Computed values

K6MgTe4 in P63mc was studied in r2SCAN+rVV10, where its mean atomic volume equals 39.4 A^3/atom.

Within DFT (r2SCAN), stannite copper magnesium tin sulfide is found to have a mean atomic volume of 20.7 A^3/atom.

Within r2SCAN+rVV10, ScAs3Te6 in #11 is found to have a mean atomic volume of 28.9 A^3/atom.

stannite copper cadmium tin sulphide in #121 was studied in DFT (r2SCAN), where its mean atomic volume equals 21.1 A^3/atom.

MoCr3La2Sr2O12 in #12 was studied in DFT (r2SCAN), where its mean atomic volume equals 11.8 A^3/atom.

CoLu4Ge8 in #25 was studied in DFT (r2SCAN), where its mean atomic volume equals 19.0 A^3/atom.

Experimentally, CaAl2O4 (P21/c) has a volume of 12.73 Å³/atom (diffraction). calcium monoaluminate in #5 was studied in DFT (r2SCAN), where its mean atomic volume equals 12.9 A^3/atom.

FeLi2RbO3 in #63 was studied in r2SCAN+U, where its mean atomic volume equals 12.7 A^3/atom.

IrCoO4 in #65 was studied in DFT (r2SCAN), where its mean atomic volume equals 9.6 A^3/atom.

NbZrLi4Te2O12 in #1 was studied in DFT (r2SCAN), where its mean atomic volume equals 10.7 A^3/atom.

Co2YH6 in #191 was studied in DFT (r2SCAN), where its mean atomic volume equals 7.7 A^3/atom.

Within r2SCAN+U, Co3(C2O4)(SeO3)2 in C2/m is found to have a mean atomic volume of 12.3 A^3/atom.

Within DFT (r2SCAN), Ti5CoSe10 in #2 is found to have a mean atomic volume of 20.8 A^3/atom.

CuPm in #63 was studied in DFT (r2SCAN), where its mean atomic volume equals 22.9 A^3/atom.

Within DFT (r2SCAN), Ba2In7 in P-3m1 is found to have a mean atomic volume of 30.0 A^3/atom.

In the lab, Th2Fe7 (P63/mmc) shows a volume of 16.08 Å³/atom (diffraction). rhombohedral Th2Fe7 in R-3m was studied in DFT (r2SCAN), where its mean atomic volume equals 16.0 A^3/atom.